{"compound": "alpha-germanium(II) selenide", "system": "biaxially strained by -0.5% in the (001) plane", "method": "DD-r²SCANH", "calculated VBM–CBM gap [eV]": 1.4, "lab value": "unstrained GeSe (Pnma): band gap 1.0 eV (single crystal, optical absorption)"}
{"compound": "NiCu₃In₂", "space_group": "P3̄m1", "system": "+2.4% equibiaxial strain in (101̄0), other strain components zero", "method": "PBEsol", "frequency of the lowest Γ-point optical mode (negative values denote imaginary frequencies) [cm⁻¹]": 60.38}
{"compound": "In₃Al₂AsSb₄", "space_group": "R3m", "system": "4.5 GPa", "method": "HSE06", "calculated VBM–CBM gap [eV]": 0.6}
{"compound": "V3Mo3Al2C4", "space_group": "P3m1", "method": "PBEsol", "density ρ [g/cm³]": 6.516, "mean NN distance [Å]": 2.160, "cell length a [Å]": 2.961, "c lattice constant [Å]": 18.22, "⟨d⟩ from the V site to its 3 NNs [Å]": 1.984}